Compound	Symmetry	System	Theory	Volume [Å³/atom]	experimental value
NiMnCl4	P2_12_12, No. 18	-	r2SCAN+U+rVV10	20.4	-
calcium acetylide	Immm, No. 71	-	DFT (r2SCAN)	10.5	CaC2 (P-1): volume 16.32 Å³/atom (diffraction)
NaTl3(SeO3)2	P-3m1	-	r2SCAN+rVV10	18.2	-
NaAgGa2Te4	I-4m2, No. 119	-	HSEsol	29.9	-
TiBeB2	Cmcm, No. 63	-	DFT (r2SCAN)	8.3	-
ZrIr2Sn2Sb	P3m1, No. 156	-	DFT (r2SCAN)	21.3	-
NaC2N3	C2, No. 5	-	DFT (r2SCAN)	11.5	NaC2N3 (P21/c): volume 12.49 Å³/atom (295 K, diffraction)
(SCl2)(POCl3)	P1, No. 1	-	r2SCAN+D4	27.0	-
LiCa2Pt3	R-3m, No. 166	-	rev-vdW-DF2	18.1	-
Ag2Ba9As2S7	R3m	-	DFT-PBE	31.8	-
cesium hexabromopalladate	P-3m1, No. 164	-	optB86b-vdW	33.0	-
BiGaO3	Cm, No. 8	-	optB86b-vdW	13.2	-
CuNiO2	C2/m	-	r2SCAN+U	9.5	-
ZnNiTcO4	Imm2, No. 44	-	r2SCAN+U	10.8	-
CsNbCl3	Fd-3m, No. 227	-	r2SCAN+rVV10	31.3	-
Lu4B2O9	P2_1/c, No. 14	-	PBE0	11.4	-
double perovskite strontium copper tungstate	-	-	DFT-PBE	12.8	volume 12.40 Å³/atom (diffraction)
Fe2BeSi	Fm-3m, No. 225	treated as non-magnetic	DFT (r2SCAN)	9.5	-
Nb5Co9Ga3Ge2	P-4, No. 81	-	DFT (r2SCAN)	13.3	-
CsMoI4	C2/m, No. 12	-	r2SCAN+rVV10	42.5	-
MgH6F8	P-3	-	r2SCAN+rVV10	9.6	-
Al2SiO2N2	Pm	-	DFT (r2SCAN)	10.9	-
TiRuAs	P-62m, No. 189	-	DFT (r2SCAN)	14.9	-
CaMg2NiO4	P4/mmm, No. 123	-	DFT-PBE	10.8	-
antiperovskite Fe3CuN	-	-	DFT (r2SCAN)	10.8	-
Mg2Nb3F15	P2/m	-	DFT (r2SCAN)	16.7	-
Ni3RhBe4	Im-3m, No. 229	-	DFT-PBE	9.4	-
Ce2N2Se	P-3m1, No. 164	-	DFT (r2SCAN)	18.7	-
Hg3FeSe4	R3m	-	DFT (r2SCAN)	27.7	-
Ba2IrH5	I4mm, No. 107	-	DFT (r2SCAN)	16.4	-
Mn4FeIr	P-1	-	DFT (r2SCAN)	13.6	-
Ba2Bi3F13	P1, No. 1	-	DFT-PBE	16.8	-